When interstitial Y in rhombohedral YOF (R-3m) is calculated with DD-RSH-CAM, the ε(+3/+2) − E_v is 5.66 eV, the E_c − ε(+3/+2) is 2.87 eV, the acceptor ionization energy (0/-1) is 7.50 eV and the E_c − ε(0/-1) is 1.04 eV. We ran r²SCAN on CoV2Se4 (C2/m) and found that its mean atomic volume is 18.9 Å3/atom. When the point defect H(i) in P4ON6 (Pnnm) is calculated with r²SCAN with HSE06 band edges, the ε(+1/-1) − E_v is 3.17 eV and the E_c − ε(+1/-1) is 2.85 eV. When a self-trapped hole in C14H14N12O6Zn (P-1) is calculated with r²SCAN+rVV10, the polaron stabilization energy is 0.51 eV, the E_t − E_v is 1.72 eV and the lattice distortion energy is 1.21 eV. We ran HSE06 on Ge on Zn's site in Ag2ZnGeSe4 (I-4) (remark: further charges may be stable) and found that its ε(+2/+1) − E_v is 0.73 eV, its E_c − ε(+2/+1) is 0.53 eV, its ε(+1/0) − E_v is 0.76 eV and its donor ionization energy (+1/0) is 0.50 eV. When the Sc(Ga)–O(N) center in gallium(III) nitride (GaN) is calculated with HSE06 (remark: shallow levels aren't counted), the equilibrium charge state over the whole gap is 1 e. We ran r²SCAN on the (131) surface of V2B3 (Cmcm) (ending in B over B and VB) and found that its γ_surf is 2.82 J/m². We ran r²SCAN on a (10-10) slab of scandium oxysulfide (Sc2O2S) (P63/mmc) (terminated by a half-occupied layer of S over ScO) and found that its half the trace of the surface stress tensor (tensile positive) is 1.5 N/m. We ran r²SCAN with HSE06 band edges on the point defect V(Ga) in InGa3N4 (P3m1) (Wyckoff position 1b at (1/3, 2/3, 0.26)) and found that its number of unpaired electrons per defect of charge -1 is 2, its number of unpaired electrons per defect of charge -2 is 1 and its number of unpaired electrons per defect of charge -3 is 0.00. We ran r²SCAN on a (10-10) slab of GdNiP (P63/mmc) (terminated by a half-occupied layer of Gd over NiP) and found that its electron work function is 2.90 eV. We ran HSE06 on the point defect W(Bi) in russellite BWO (Wyckoff position 4a (0.02, 0.58, 0.49)) and found that its ε(+3/+2) − E_v is 2.57 eV and its E_c − ε(+3/+2) is 0.79 eV. We ran HSE06 on a (010) slab of MgCd2Te3 (Cc) (terminated by MgCdTe2 over Cd2Te2, from the bulk band edges) and found that its EA is 3.78 eV. We ran HSE06 on F on Te's site in Cu2Al2Te3S (C2) (site 2a at 0 0.73 0) and found that its ε(+1/-1) − E_v is 1.19 eV and its E_c − ε(+1/-1) is 0.87 eV. When Nb4O5 (P42/nmc) is calculated with r²SCAN, the heat of formation is -2.41 eV/atom. When a (100) slab of In4SbAs3 (P-43m) (terminated by a half-occupied layer of As over 2 In) is calculated with r²SCAN+rVV10, the γ_surf is 0.83 J/m². When Sr2Ru3O8 (C2/m) is calculated with r²SCAN, the distance between the nearest ruthenium and oxygen atoms is 1.97 Å and the distance between the nearest strontium and oxygen atoms is 2.44 Å. When BaCa2(CO3)2F2 (Cmcm) is calculated with r²SCAN, the mean atomic volume is 13.2 Å3/atom. In experiments on it, the volume is 13.27 Å³/atom (diffraction). When a (001) slab of C8H4ClN2OTl (P21/c) (terminated by a half-occupied layer of H over Cl, from the bulk band edges) is calculated with HSE06, the IP is 6.34 eV. We ran r²SCAN with HSE06 band edges on the point defect Tm(Mg) in antiperovskite Mg3BiN (at the allowed chemical potentials that minimize its formation energy) and found that its E_f(q = +1, E_F = E_VBM) is -0.26 eV and its E_f(q = 0, E_F = E_VBM) is 1.00 eV. We ran r²SCAN+rVV10 on a (100) slab of NaCl-type calcium telluride (terminated by CaTe over CaTe, from the bulk band edges) and found that its EA is 2.95 eV. When CaTe (Fm-3m) is measured, the electron affinity is 3.53 eV (temperature dependence of conductivity and thermionic emission). We ran r²SCAN+rVV10 on a statistically disordered mixed crystal of AgGa(Te0.1S0.9)2 (I-42d) and found that its mixing enthalpy ΔH_mix is 13.4 meV per atom, its interaction parameter Ω is 0.297 eV per shared site, its density is 4.93 g/cm^3 and its relative volume deviation from Vegard's law is -0.2 %. We ran r²SCAN+rVV10 with HSE06 band edges on the point defect Li(Sr) in SrLaAgSe2S (Cmcm) (remark: further charges may be stable) and found that its acceptor ionization energy (0/-1) is 0.28 eV and its E_c − ε(0/-1) is 2.03 eV. We ran r²SCAN on a (001) slab of VRhZn (P4/nmm) (terminated by Zn over Rh) and found that its electron work function is 3.21 eV. When the point defect W(i) in La2WO6 (Pmn21) is calculated with HSE06, the ε(+1/0) − E_v is 4.16 eV and the donor ionization energy (+1/0) is 0.18 eV.